Calculated properties

Formula & Symmetry & Case & Functional & Remark & Result & measured \\
\hline
monoclinic ordered AlP0.5Sb0.5 (0 1 0) & Cm & 10.4 Å film & HSE06@PBE & - & electron affinity χ 4.23 eV & - \\
wurtzite Si0.5Ge0.5 (11-20) & P63mc & 9.9 Å film, hydrogen-capped & GGA-PBE & - & ionisation energy 4.64 eV & - \\
orthorhombic tin monosulfide (0 1 0) & Pnma & 8.0 Å film & PBE0@PBE & - & calculated band gap 2.30 eV & bulk SnS (orthorhombic, Pnma): band gap 1.1 eV (approximate) \\
trigonal NiCuSb2 (nickel copper antimonide) & P-3m1 & - & GGA-PBEsol & - & V/N 17.9 Å³ per atom & volume 18.26 Å³/atom (diffraction) \\
tetragonal HfZrSi2O8 & I-4m2 & - & RPBE & - & calculated maximum gap around the Fermi energy 4.882 eV; calculated occupied-unoccupied gap 4.882 eV & - \\
cubic Mn2IrGe (manganese iridium germanide) & F-43m & - & PET-OMat-S (machine-learned potential) & - & K0 215 GPa & - \\
GeBi2Sb2S7 & P3m1 & neutral H interstitial, 36-atom cell & vdW-DF-C09 & doubtful & M_tot per cell 0.001 Bohr magnetons; largest local magnetic moment (spin contribution) 0.000 Bohr magnetons & - \\
Ag3In intermetallic & - & (111) slab, about 10 Å thick, with Li for the outermost Ag & LDA & - & DOS near EF (about ±0.2 eV) 0.580 states/eV per atom & - \\
trigonal ordered Zr0.5Ti0.5N & P3m1 & Nb_Zr, 1 in 9 & PET-MAD-S 1.6 (machine-learned potential) & - & substitution energy 0.96 eV & - \\
NbS2 & P63/mmc & sheet, 4 layers & PBE+D3(BJ) & - & WF 6.11 eV & - \\
α-tantalum (1 1 0) & - & 13.9 Å film & BLYP & - & DOS near EF (about ±0.2 eV) 1.364 states/eV per atom & - \\
α-silver gallium oxide (11-20) & - & 9.0 Å film & LDA & - & ionisation energy 5.67 eV & - \\
cubic ordered Cs0.25Rb0.75Cl & Pm-3m & - & GGA-PBEsol & - & low-frequency dielectric constant 5.9 & - \\
orthorhombic Ti2CSi (1 0 0) & Pmn21 & 8.9 Å film & r2SCAN+rVV10 & - & WF 3.93 eV & - \\
AuCu3-type ScIn3 (1 1 1) & - & 5.1 Å film & revPBE & - & DOS near EF (about ±0.2 eV) 0.976 states/eV per atom & - \\
PdNi & R-3m & (11-20) surface, 5.4 Å film & GGA-PBE & - & mean nearest-neighbor separation 2.494 Å; film thickness t from the outermost nuclear positions 4.138 Å; closest atom–atom distance 2.439 Å & - \\